| compound | symmetry | case | functional | V/N [Å³ per atom] | measured |
|---|---|---|---|---|---|
| HfN2V | #123 | - | SevenNet-0 (machine-learned potential) | 10.5 | - |
| Al3GaO6 | #148 | - | CHGNet 0.3.0 (machine-learned potential) | 9.7 | - |
| rock-salt InSe | Fm-3m | - | r²SCAN | 25.2 | - |
| CoCu3Ni2 | #8 | - | PBEsol | 10.9 | - |
| HgZnSe2 | R3m | - | Stillinger-Weber (force field) | 25.3 | - |
| HfO4Zr | #115 | at 9 gigapascals | PET-OMat-S (machine-learned potential) | 10.9 | - |
| Mo3O12W | #6 | -2.4% biaxial strain parallel to (001) | rVV10 | 12.8 | - |
| SiC | P-6m2 | - | PBE | 9.1 | SiC (R3m): volume = 10.34 Å³/atom (diffraction) |
| ZrTiSiGe | Pm | at 8 GPa | PBEsol | 15.5 | - |
| HfZrSe4 | P-3m1 | - | LDA | 23.3 | - |
| C5Nb4V | #166 | -1% biaxial strain parallel to (11-20) | PBEsol | 10.4 | - |
| CoRh | #65 | - | PET-OMat-S (machine-learned potential) | 13.1 | - |
| Al6S7 | #11 | at 6 gigapascals | PET-MAD-S 1.6 (machine-learned potential) | 16.5 | - |
| zinc-blende AlAs | #216 | at 4 gigapascals | PBE+D3(BJ) | 21.7 | AlAs (F-43m) at ambient pressure: volume = 22.67 Å³/atom (diffraction) |
| O8Ti3V | #21 | -1% uniaxial strain parallel to [100] | PBEsol | 11.2 | - |
| Cd2MgSeTe2 | #8 | +3% uniaxial strain parallel to [010] | RPBE | 34.8 | - |
| β-NiZn | Pm-3m | - | PBE | 12.1 | volume = 12.30 Å³/atom (diffraction) |
| CoFe3Li4O8 | #166 | +0.5% uniaxial strain parallel to [0001] | PET-OMat-S (machine-learned potential) | 9.1 | - |
| Ti2CN | P4/mmm | -1% uniaxial strain along [100] | r²SCAN | 9.7 | - |
| NbO4Sc | #115 | - | PET-OMat-S (machine-learned potential) | 11.0 | - |
| Fe2GeMn | #166 | - | SevenNet-0 (machine-learned potential) | 11.6 | - |
| CdHgSe3Zn | #20 | - | Stillinger-Weber (force field) | 26.1 | - |
| Mo2S2SeTe | #156 | - | r2SCAN+rVV10 | 20.4 | - |
| B2CNi2Y | #139 | -1.5% biaxial strain parallel to (110) | PBEsol | 10.4 | - |
| HfN4Ti2Zr | #69 | - | r²SCAN | 10.8 | - |
| BaO6SrZr2 | #123 | +2% biaxial strain parallel to (001) | PET-MAD-S 1.6 (machine-learned potential) | 15.0 | - |
| CErInNb | #186 | - | PBE | 18.5 | - |
| C15 NbCr2 | Fd-3m | -2% biaxial strain in the (111) plane | PBEsol | 13.3 | unstrained NbCr2 (Fd-3m): volume = 14.13 Å³/atom (diffraction) |
| GeO4Ti | #113 | - | r²SCAN | 9.9 | - |
| Fe4HfTa | #186 | +1.5% biaxial strain parallel to (0001) | PBE | 13.8 | - |
| W2C | Pbcn | -1.6% biaxial strain in the (001) plane | MACE-MPA-0 (machine-learned potential) | 12.5 | - |
| PtNi3 | Pmmm | +1.6% uniaxial strain along [010] | PBEsol | 11.7 | - |